Simulation summary

- wurtzite BN, uniaxial strain ∥ [0001]: +1.5%: MACE-MPA-0 (machine-learned potential) strain-induced change in total energy 3.730 meV/atom, longitudinal stress in uniaxial tension (+) or compression (−) 13.30 GPa
- TaNbO4 in Cmmm: GGA-PBE (remark: doubtful: it includes the strain energy of another functional's geometry) ΔHf -2.57 eV/atom
- BiInSeTe2, 2D sheet: GGA-PBE conduction-band effective mass 0.27 m₀
- Se in P3121, trigonal, ε_biax = +1.5% in the (0001) plane: PET-OMat-S+D3(BJ) (machine-learned potential) volume 25.8 Å³ per atom; vs observed: unstrained Se (P3121): volume = 26.10 Å³/atom (diffraction)